chalcopyrite CdGeAs2 in I-42d, tetragonal, uniaxially strained by +3% along [110] / DFT-r2SCAN (remark: without LO-TO splitting) / top optical phonon 261 cm⁻¹ [measured: CdGeAs2 (I-42d): highest zone-centre phonon 274 cm⁻¹ (at room temperature, by Raman scattering, on a slice of an ingot)]
Mo3TiC4 in Cmmm, orthorhombic / DFT-PBEsol / bulk modulus 340 GPa
Mo in Im-3m, -1.5% uniaxial strain along [001] / HSE12s / calculated band gap 0.00 eV [measured: unstrained Mo (Im-3m): band gap 0 eV (a metal, no gap)]
CdTlAs3O6 in R3, rhombohedral / DFT-PBEsol / bulk modulus 25 GPa
Zr6CB5 in P4/mmm, tetragonal / DFT-HSE06 (remark: doubtful: it includes the strain energy of another functional's geometry) / energy of formation -0.50 eV per atom
KCaScF6 in P-6, hexagonal / DFT-HSE06 (remark: doubtful) / mean electron mass 7.56 electron masses
Au2Al2SeS3 in Cm / DFT-PBEsol / bulk modulus 33 GPa
InAl3P2Sb2 in R3m, +1.5% biaxial strain in the (0001) plane, other dimensions held / r2SCAN0 / calculated band gap 1.97 eV
MgCd5S2Te4 in P3m1, trigonal, under 6 GPa / DFT-HSE06 / volume 28.3 Å³ per atom
LiBiTe2 in R-3m, rhombohedral / DFT-r2SCAN / mean electron mass 0.19 electron masses
MoRu7 in Fmm2 / PET-MAD-S 1.6 (machine-learned potential) / bulk modulus 249 GPa
Al2B3As3Sb2 in Imm2, orthorhombic, under 16 GPa / DFT-HSE06 / volume 16.5 Å³ per atom
Mn2FeNi in Pmm2, orthorhombic / DFT-HSE06 (remark: without LO-TO splitting) / top optical phonon 330 cm⁻¹
Na3Sr3AsSb2 in P-62m, hexagonal, lattice parameters set to Na3Ba3AsSb2 values / DFT-HSE06 / calculated band gap 1.25 eV
BaAs2 in C2/c / AM05 / energy of formation -0.79 eV per atom
CuInO2 in C2/m, monoclinic / DFT-PBEsol (remark: doubtful: it relaxed to a cell whose proportions differ from the given one's by over 8%) / elastic constant C44 17.81 GPa / Poisson's ratio (Hill average) 0.374 / longitudinal speed of sound in a polycrystal 5.361 km/s / transverse speed of sound in a polycrystal 2.403 km/s / elastic Debye temperature 337.4 K